DFT results

TlPbPS4 [Pnma]
functional: HSE06
calculated bandgap: 2.75 eV

monoclinic Bi4CaS7 [C2/m, #12]
functional: HSE06
calculated bandgap: 1.61 eV

cubic ordered Mg0.25Cd0.75S [P-43m, #215]
functional: HSE06
calculated bandgap: 2.66 eV

Pb2TeO5 [C2/c]
functional: DD-r²SCANH with spin-orbit coupling
calculated bandgap: 3.81 eV

orthorhombic Cd2AsI [Pna2_1, #33]
functional: HSE06
calculated bandgap: 1.52 eV

monoclinic ordered InTe0.75Se0.25 [P2/c, #13]
functional: HSE06
calculated bandgap: 0.00 eV

Ag2CdSiSe2S2 [Pc]
functional: HSE06
calculated bandgap: 2.14 eV

tetragonal Ti2Er2O5S2 [I4/mmm, #139]
functional: HSE06
remark: 4f levels left out
calculated bandgap: 1.82 eV
experiment: band gap = 1.94 eV

hexagonal In2CaP2 [P6_3/mmc, #194]
functional: HSE06
calculated bandgap: 1.16 eV

TmRhO3 [Pnma]
functional: HSE06
remark: 4f levels left out
calculated bandgap: 2.81 eV

Ca2Sb2O7 [Imma]
functional: r²SCAN+rVV10
calculated bandgap: 2.77 eV
experiment: band gap = 4.02 eV

monoclinic InAsTe3 [P2_1/c, #14]
functional: HSE06
calculated bandgap: 1.23 eV

Dy3MgIn [Cmcm]
functional: r2SCAN
remark: 4f levels left out
calculated bandgap: 0.00 eV

rhombohedral ZrCaN2 [R-3m, #166]
functional: r²SCANh
calculated bandgap: 1.41 eV

Li2SiOS2 [Cmc21]
functional: HSE06+D3
calculated bandgap: 5.01 eV

monoclinic Nb4Zr [C2/m, #12]
functional: r2SCAN
calculated bandgap: 0.00 eV

monoclinic Nd2GeO5 [P2_1/c, #14]
functional: r2SCAN
remark: 4f levels left out
calculated bandgap: 4.64 eV

rocksaline MoMgN2
functional: G0W0 with spin-orbit coupling
calculated bandgap: 1.27 eV

orthorhombic ZnBa2Se3 [Pnma, #62]
functional: HSE06
calculated bandgap: 2.65 eV

AuGaSe2 [I-42d]
functional: HSE06
remark: without spin-orbit coupling
calculated bandgap: 0.06 eV

lanarkite-type Pb2O5Se
functional: HSE06
calculated bandgap: 3.67 eV

orthorhombic BiLa3O7 [Cmcm, #63]
functional: HSE06
calculated bandgap: 2.93 eV

monoclinic MnLaSrSbO6 [Pc, #7]
functional: HSE06
calculated bandgap: 3.21 eV

tetragonal GaCuSr2O3S [P4/nmm, #129]
functional: HSE06
calculated bandgap: 2.05 eV
experiment: band gap = 2.43 eV (powder, diffuse reflectance)

orthorhombic NiY3Ge2 [Pnma, #62]
functional: PBEsol
calculated bandgap: 0.00 eV

LaAgZnAs2 [P3m1]
functional: DD-r²SCANH with spin-orbit coupling
calculated bandgap: 0.77 eV

tetragonal AlMg2AgTe4 [I-4, #82]
functional: G0W0 with spin-orbit coupling
calculated bandgap: 2.84 eV

Ag3Te2S [Cmcm]
functional: HSE06
calculated bandgap: 0.00 eV

orthorhombic AlNd3O6 [Cmc2_1, #36]
functional: HSE06
remark: 4f levels left out
calculated bandgap: 5.73 eV

triclinic Ga4Ba3O9 [P-1, #2]
functional: r²SCAN0
calculated bandgap: 5.79 eV

rucklidgeite (Bi2PbTe4) [R-3m, #166]
functional: HSE06
calculated bandgap: 0.94 eV
experiment: band gap = 0.23 eV (an indirect gap, at 17 K, by angle-resolved photoemission, on a single crystal)

monoclinic YPb2SbO6 [C2/c, #15]
functional: HSE06
calculated bandgap: 4.03 eV